Computed values

Formula, Symmetry, Case, experimental value, Theory, Remark, Result
Cd₂HgMgS₄, Pmm2, -, -, DFT (PBEsol), -, K_0 60 GPa
ReMoS₃Te, P3m1, 3 GPa, -, rVV10, without LO-TO splitting, highest Γ-point phonon frequency 437 cm^-1
NbRuCu₄, F4̄3m, -, -, DFT (PBEsol), -, K_0 217 GPa
Y₃B₂, R3̄m, -, -, LDA (VWN), -, density of states within about 0.2 eV of the Fermi energy 1.094 states/eV per atom
CdMgSSe, R3m, under biaxial strain of -1.5% in the (0001) plane, -, MS-PBEl, -, cell volume per atom 25.8 Å³/atom
Ga4Al4TeSe7, P3m1, -2% uniaxial strain along [11-20], -, rVV10, -, "strain energy E_s 2.664 meV atom⁻¹; uniaxial stress (+ tensile, − compressive) -1.650 GPa"
PdNiSb, F4̄3m, -, -, DFT (PBEsol), -, cell volume per atom 16.8 Å³/atom
MnCuZn₆, P4/mmm, under biaxial strain of +2% in the (001) plane, -, mTASK, -, density of states within about 0.2 eV of the Fermi energy 0.218 states/eV per atom; maximum local spin moment 4.101 μ_B
Ti₂Si, Immm, -, -, PET-OMAD-S (machine-learned potential), doubtful: it relaxed to a cell whose proportions differ from the given one's by over 8%, cell volume per atom 15.0 Å³/atom
CaRh₃Ga₂, P6/mmm, -, -, HSE06 hybrid DFT, -, cell volume per atom 17.1 Å³/atom
Ir3Pt, P4/mmm, -, -, r2SCAN meta-GGA, -, bulk resistivity at room temperature 8.2 μΩ-cm
K2ClBr, R-3m, -, -, DFT-LDA, -, computed minimum direct band gap 4.641 eV
NbAu3, P4/nmm, -, -, AM05, -, density of states within about 0.2 eV of the Fermi energy 0.755 states/eV per atom
BaSb2Te4, R-3m, -, -, MGGAC, -, harmonic mean of the directional hole effective masses 0.313 m₀
Mg₂AlSn, I4/mmm, -, -, r²SCAN+D3(BJ), -, cell volume per atom 20.4 Å³/atom
InMg, P4/mmm, -, -, HSE06 hybrid DFT, -, lowest q = 0 optical phonon frequency ν_opt (minus sign if imaginary) 139.4 cm^-1
TaMo₇, P4/mmm, -, -, MACE-MPA-0 (machine-learned potential), -, lowest q = 0 optical phonon frequency ν_opt (minus sign if imaginary) 130.8 cm^-1
CaPd2PAs, I4mm, -, -, MACE-MPA-0 (machine-learned potential), -, "single-crystal elastic constant C44 26.19 GPa; Poisson's ratio from the Hill-averaged bulk and shear moduli 0.376; speed of sound (longitudinal, polycrystalline) 4.364 km s⁻¹; transverse elastic wave velocity in the polycrystal 1.943 km s⁻¹; Debye temperature from elastic constants 248.2 K"
SrLaCu₂P₂, P3̄m1, -, -, r2SCAN meta-GGA, -, cell volume per atom 20.4 Å³/atom
Cd₂HgBeS₄, Pmm2, -, -, r²SCAN+SOC, -, cell volume per atom 22.2 Å³/atom
Ti₂Mo₂Se₅Te₃, P3m1, under biaxial strain of +3% in the (0001) plane, -, vdW-DF3-opt1, -, density of states within about 0.4 eV of the Fermi energy 0.395 states/eV per atom; strain energy E_s 16.35 meV atom⁻¹; mean in-plane stress σ_∥ (positive = tensile) 3.880 GPa
Cd₃STe₂, Imm2, -, -, HSE06 hybrid DFT, -, computed band gap 1.38 eV
FeNbF₆, Fm3̄m, -, -, DFT (PBEsol), -, "single-crystal elastic constant C44 13.69 GPa; maximum local spin moment 3.454 μ_B; Poisson's ratio from the Hill-averaged bulk and shear moduli 0.349; speed of sound (longitudinal, polycrystalline) 6.025 km s⁻¹; transverse elastic wave velocity in the polycrystal 2.901 km s⁻¹; Debye temperature from elastic constants 385.8 K"
Zr2WV3, R-3m, -, -, HSE06 hybrid DFT, -, cell volume per atom 16.8 Å³/atom
strontium molybdate, R3̄m, -, "SrMoO4 (I41/a): volume = 14.64 Å³/atom (298 K, diffraction)", N12, -, cell volume per atom 11.9 Å³/atom
rock-salt ZrN, Fm-3m, -2.4% biaxial strain in the (111) plane, -, AM05, doubtful, strain energy E_s 18.94 meV atom⁻¹
MnNi₅, Cmmm, -, -, r²SCAN+rVV10, -, density of states within about 0.2 eV of the Fermi energy 0.660 states/eV per atom; spin polarisation of the electronic states near the Fermi level -54.31 %; maximum local spin moment 3.589 μ_B
ZrMoS₄, Pmmn, -, -, r²SCAN+rVV10, -, unit cell dimension a 3.343 Å; cell parameter along the b axis 12.17 Å; c lattice constant 5.917 Å; ρ_calc 4.352 g/cm^3; average distance from each atom to its closest neighbor 2.451 Å
HfZr₃C₄, Cmmm, -, -, r²SCAN+D3(BJ), -, cell volume per atom 12.8 Å³/atom
gallium antimonate, C2/m, -, -, DFT (PBEsol), -, low-frequency dielectric constant 13.3
Li2SrGeSe2S2, Fmm2, -, -, DFT (PBEsol), without LO-TO splitting, highest Γ-point phonon frequency 385 cm^-1
InGaAlAs₃, C222₁, -, -, DFT (PBEsol), -, electron band mass 0.04 m₀